{"compound": "BeZn4SeTe4", "space_group": "Imm2, no. 44", "system": "+0.75% (001) biaxial strain", "method": "HSE", "calculated smallest direct gap [eV]": 2.346}
{"compound": "strontium monotelluride", "space_group": "P63/mmc, no. 194", "method": "HSE", "calculated smallest direct gap [eV]": 2.910, "measured": "SrTe (Fm-3m): smallest direct gap = 3.6 eV (optical spectroscopy)"}
{"compound": "K2SrZn2S4", "space_group": "C2/m, no. 12", "method": "r²SCAN+SOC", "calculated smallest direct gap [eV]": 2.728}
{"compound": "zinc-blende boron monophosphide", "space_group": "F-43m, no. 216", "system": "uniaxial strain ∥ [001]: -0.8%", "method": "LDA", "calculated smallest direct gap [eV]": 3.307, "measured": "BP (F-43m): smallest direct gap = 4.25 eV (film, photo- and electroreflectance)"}
{"compound": "half-Heusler YPdSb", "system": "-2.4% (001) biaxial strain", "method": "HSE", "calculated smallest direct gap [eV]": 1.288}
{"compound": "TiIrZnAl", "space_group": "F-43m", "method": "HSE", "calculated smallest direct gap [eV]": 1.399}
{"compound": "ZnTe", "space_group": "P6422", "system": "-2.4% uniaxial strain along [1-100]", "method": "GLLB-SC", "calculated smallest direct gap [eV]": 1.022, "measured": "unstrained ZnTe (F-43m): band gap = 2.26 eV"}
{"compound": "InGa2Al2N5", "space_group": "I-4m2, no. 119", "method": "r²SCAN", "calculated smallest direct gap [eV]": 1.863}